1. InHgCuI$_{6}$ (Cc, No. 9): r2SCAN+rVV10 calculated band gap 1.4 eV
2. SnTi$_{2}$PbO$_{6}$ (Pmm2, No. 25): HSE06 calculated band gap 2.5 eV
3. MnReSi (P$\bar{3}$m1, No. 164): r2SCAN calculated band gap 0.0 eV
4. CuSe$_{3}$S$_{6}$ (C2, No. 5): PBE calculated band gap 1.2 eV
5. YBr$_{3}$ (R$\bar{3}$, No. 148): HSE06 calculated band gap 5.1 eV
6. InNi$_{2}$La$_{2}$ (Pbam, No. 55): r2SCAN calculated band gap 0.0 eV [expt.: InNi2La2 (P4/mbm): band gap = 0 eV (a metal, no gap)]
7. cubic ZrSrO$_{3}$ (Pm$\bar{3}$m, No. 221): HSE06 calculated band gap 4.9 eV
8. Li6BBiN2 (Cmmm): HSE06 calculated band gap 0.9 eV
9. VAgRb$_{2}$S$_{4}$ (Fddd, No. 70): HSE06 calculated band gap 2.0 eV
10. N$_{3}$S$_{4}$Cl (P2$_{1}$/m, No. 11): HSE06 calculated band gap 2.4 eV
11. Tl4HgSeS2 (Cc): HSE06 calculated band gap 1.0 eV
12. Ni$_{3}$W (P6$_{3}$/mmc, No. 194): r2SCAN calculated band gap 0.0 eV